Calculated properties

Crystal	Space group	Case	Functional	Result	experiment
NiNb2O6 (nickel niobate)	P4_2/mnm	-	r2SCAN+U	maximum local magnetic moment 1.70 Bohr magnetons; μ_0M_s 0.00 T; E(lowest non-FM order) − E(FM) -4 meV per magnetic atom	-
Hf2CuSi2	C2/m	-	DFT-r2SCAN	shear modulus G 100 GPa; Young's modulus (Y) 250 GPa	-
Sc2CoIn8	P4/mmm	-	DFT-r2SCAN	calculated E_g 0.00 eV	-
Ba3(BO3)As	P6_3/mmc	-	r2SCAN0	calculated minimum direct energy gap 3.29 eV; calculated energy gap including spin-orbit interaction 3.16 eV; crystal density 4.95 g/cm^3; energy above the lowest-energy combination of other phases -47 meV/atom	-
ZrTe2	P-3m1	-	DFT-r2SCAN	transport spin polarization (negative if minority spins dominate) 0.00 %; minimum directional plasma frequency 1.71 eV; maximum directional plasma frequency ω_p,max 2.92 eV; resistivity × mean free path (ρλ) 41.1 10⁻¹⁶ Ω m²; resistivity × electron MFP, best axis 32.8 10⁻¹⁶ Ω m²; resistivity × electron MFP, worst axis 83.7 10⁻¹⁶ Ω m²	-
Rb2Zn2O3	P2_1/c	-	DD-r2SCANH with spin-orbit coupling	offset of the lowest direct gap above the band gap computed with DD-r²SCANH 0.00 eV	-
Tb2Fe3Si5	P4/mnc	-	r2SCAN+DMFT at 600 K with a fixed double counting, paramagnetic, from the conductivity under 0.5 eV	DMFT plasma energy from the partial conductivity sum rule with a cutoff of 0.5 eV 2.44 eV	-
Sc5Bi4Se	I4/mmm	-	DFT-r2SCAN	crystal density 7.32 g/cm^3; energy above the lowest-energy combination of other phases 43 meV/atom; E_coh 4.18 eV atom⁻¹; DOS at E_F 0.29 per eV per atom	-
C15 HfNi2	-	-	DFT-r2SCAN	ΔE_f -0.47 eV atom⁻¹	-
LiFeP	P4/nmm	-	r2SCAN+rVV10	total magnetic moment per atom 0.00 μB per atom	-
YHg3	P6_3/mmc	-	DFT-r2SCAN	volume per atom 23.4 A^3/atom	volume = 22.56 Å³/atom (diffraction)
(312) Ca5Au2 surface	C2/c	-	r2SCAN+rVV10	surface energy per unit area 0.72 J/m2	-
TaAu4	I4/mmm	-	DFT-r2SCAN	shear modulus G 35 GPa; Young's modulus (Y) 98 GPa	-
(111) L12 CoPd3 surface	-	-	DFT-r2SCAN	vacuum work function 4.93 eV	-
Cu2Al2TeS3	C2	-	DFT-r2SCAN	lattice contribution to the thermal conductivity along a at 300 K (Boltzmann transport, r2SCAN functional) 6.31 W/(m K); b-axis lattice thermal conductivity at 300 K from the Boltzmann transport equation with r2SCAN 5.01 W/(m K); c-axis κ_lat at 300 K from first-principles Boltzmann transport (r²SCAN) 5.94 W/(m K); phonon MFP at 50% of cumulative κ_L at 300 K from the Boltzmann transport equation with r2SCAN 169.3 nm; r2SCAN-BTE orientationally averaged lattice thermal conductivity at 300 K in the isotopically pure limit 5.79 W/(m K); proportion of heat-carrying phonon scattering due to four-phonon interactions in an r2SCAN BTE calculation at 300 K 12.5 %	-
SrTiN2	P4/nmm	-	DFT-r2SCAN	clamped-ion permittivity ε_∞ computed with the r2SCAN functional 7.26	-
Pt7InGe2	I4/mmm	-	linear response in r2SCAN	electron-phonon mass enhancement parameter λ at the r2SCAN level 0.35	-
(001) CuMgAuSiTe4 surface	I-4	-	r2SCAN+rVV10	surface energy per unit area 0.47 J/m2	-
rock-salt SnTe	Fm-3m	-	r2SCAN+rVV10	ΔE_f -0.28 eV atom⁻¹	formation enthalpy = -60.7 kJ/mol (298 K)
(001) TaNb4C4 surface	C2/m	-	r2SCAN+rVV10	surface energy per unit area 2.70 J/m2	-
CuIn5Se4S4	P-42m	-	DD-r2SCANH with spin-orbit coupling	offset of the lowest direct gap above the band gap computed with DD-r²SCANH 0.00 eV	-
Ti3GeO	Cmcm	-	DFT-r2SCAN	total magnetic moment per atom 0.00 μB per atom	-
MgSc2S3	P-3m1	-	DFT-r2SCAN	energy width ΔE of the transparent range above the lowest plasmon resonance 0.00 eV; width of the hyperbolic energy window 0.96 eV; chroma √(a*² + b*²) 32; L* 72.6; CIELAB a* -6; CIE 1976 colour parameter b* 32	-
Ca3Ga4O9	Cmm2	-	r2SCAN+rVV10	ε_s 10.3	-
Tb2PbN	P6_3/mmc	-	DFT-r2SCAN	plasma energy ħω_p (r2SCAN) 3.89 eV; electrical resistivity of a square nanowire 8 nm wide at 300 K (r2SCAN) 34.0 uOhm cm; electrical resistivity due to phonon scattering at 77 K, calculated with Ziman's formula and the r2SCAN functional 4.70 uOhm cm; r2SCAN Drude scattering time τ at 300 K 12.1 fs; phonon-limited (1/ρ)(dρ/dT) at T = 300 K from r2SCAN 0.366 % per K; resistivity ratio of the least conductive to the most conductive direction at the r2SCAN level 6.03	-
(10-1) Er6BeS5 surface	C2/m	-	DFT-r2SCAN	surface energy per unit area 0.84 J/m2	-
Mg3SnO	Pm-3m	(221) surface	DFT-r2SCAN	surface energy per unit area 0.83 J/m2	-
Ag2S3	Fdd2	-	r2SCAN+rVV10	crystal density 4.64 g/cm^3; energy above the lowest-energy combination of other phases 113 meV/atom; E_coh 3.10 eV atom⁻¹	-
Zn2Si2AsP3	C2	-	HSEsol	electronic dielectric constant 9.32; lowest optical phonon frequency at Γ 98 cm-1; wavenumber of the highest vibrational mode at the Brillouin zone center with TO–LO splitting 525 cm-1	-
(10-10) Zr6FeBi2 surface	P-62m	-	DFT-r2SCAN	vacuum work function 3.71 eV	-
Y2Ge	Pnma	-	r2SCAN+rVV10	volume per atom 25.7 A^3/atom	-
SnO(SeO4)	C2/c	-	r2SCAN+rVV10	crystal density 4.68 g/cm^3; energy above the lowest-energy combination of other phases 81 meV/atom; E_coh 3.99 eV atom⁻¹	-